Task: estimate the DFT (PBEsol) result for O4TiV (space group No. 65).
Answer: D_calc 4.50 g/cm3, energy above the lowest-energy combination of other phases 44 meV per atom and DOS(EF) 0.44 per eV per atom

Task: estimate the Boltzmann equation in r2SCAN+rVV10 result for BiBrTe (space group No. 156).
Answer: coherence fraction κC/(κP + κC) at 300 K from r2SCAN BTE calculations 1.00 %, κph anisotropy ratio (max/min, 300 K, r2SCAN-BTE) 3.79, r2SCAN BTE phonon thermal conductivity κph in the direction of poorest heat conduction at 300 K 0.80 W/(m·K), average frequency-normalised phonon linewidth at 300 K (Boltzmann transport, r2SCAN) 2.40 % and average lattice thermal conductivity at 300 K (r2SCAN+rVV10) 2.28 W/(m·K)
Measurements on it find a thermal conductivity of 1.3 W/(m K) (295 K, less the electrons' part, experimental lattice part).

Task: estimate the Boltzmann equation in PET-MAD, on a structure that the potential relaxed and DFT didn't result for CoHfIrSb2Zr (space group No. 156) (temperature: 300).
Answer: wave-like tunneling fraction of κL at 300 K from the Boltzmann transport equation with a machine learning potential 2.71 %, proportion of heat-carrying phonon scattering due to 4-phonon interactions at 300 K (Peierls-Boltzmann equation, machine-learning force field) 3.7 %, phonon MFP at 50% of cumulative κL at 300 K from the Boltzmann transport equation with an MLIP 44.1 nm, aa component of the lattice thermal conductivity tensor at 300 K (phonon Boltzmann equation, ML interatomic potential) 9.11 W/(m·K), b-axis lattice thermal conductivity at 300 K (machine-learned interatomic potential, phonon BTE) 9.11 W/(m·K) and c-axis lattice thermal conductivity at 300 K from the Boltzmann transport equation with a machine-learned potential 6.39 W/(m·K)

Q: What does r2SCAN+DMFT at 600 K give for Hf3LaO27Sr8V6 (space group No. 162) (double counting: following, bands: r2scan, kelvin: 600)?
A: The sensitivity of the electrical resistivity to a factor-of-ten decrease in the assumed scattering rate is 47 %.